Simulation summary

MgTaPt2 (space group P4/mmm)
functional: PBEsol
directionally averaged resistivity–mean free path product: 11.79 10⁻¹⁶ Ω m²
resistivity–mean free path product in the basal plane: 12.19 10⁻¹⁶ Ω m²
ρ × λ parallel to the c axis: 11.07 10⁻¹⁶ Ω m²
polycrystalline Poisson's ratio ν (Hill average): 0.271
polycrystalline longitudinal sound velocity: 4.416 km s⁻¹
transverse sound velocity vt of the polycrystalline aggregate: 2.475 km s⁻¹

ZnCo2Ga (space group Fm-3m)
functional: HISS
remark: without LO-TO splitting
ω_max(Γ): 270 1/cm

Ca1 Cu1 Ge1 (space group P-6m2)
functional: WC
remark: doubtful
DOS within ~0.2 eV of EF: 0.391 states/eV per atom
mean Fermi speed: 6.036 10⁵ m/s

InOF (space group P21/c)
functional: r2SCAN
cell volume per atom: 13 Å³ per atom
experiment: InOF (Fddd): volume 12.48 Å³/atom (diffraction)

InGa3Te2Se2 (space group R3m), -0.5% biaxial strain in the (0001) plane
functional: PET-OMat-S+D3(BJ) (machine-learned potential)
lowest zone-centre optic mode frequency (negative when imaginary): 19.82 1/cm

Al2 Au2 Sr1 Zn1 (space group C2/m)
functional: r2SCAN
cell length a: 7.616 Å
cell length b: 4.374 Å
c: 7.479 Å
density: 8.010 g cm⁻³
average nearest-neighbor distance ⟨dNN⟩: 2.732 Å
average distance from Zn to its 12 nearest neighbors: 2.877 Å

In2GaAlO6 (space group P-6m2), at 5 GPa
functional: PBEsol+D3(BJ)
cell volume per atom: 11 Å³ per atom

Ca1 Y1 Zn1 (space group I4mm)
functional: PBEsol
cell volume per atom: 27 Å³ per atom

F3 Na3 O3 Te1 (space group R3)
functional: RS-DDH
theoretical smallest valence-to-conduction band gap at the same k-point: 6.983 eV

Sr4BaTe5 (space group I4/mmm)
functional: WC
mh* (harmonic average over directions): 0.349 m_0

As4 Ga2 In3 Sb1 (space group R3m), ε_biax = +2% in the (0001) plane
functional: MACE-MPA-0 (machine-learned potential)
remark: without LO-TO splitting
ω_max(Γ): 230 1/cm

Ga2O3 (space group Pbcn), +1% biaxial strain in the (010) plane
functional: HSE06
longest Ga bond length in the first coordination shell: 2.156 Å
strain component in the direction normal to (010): -0.716 %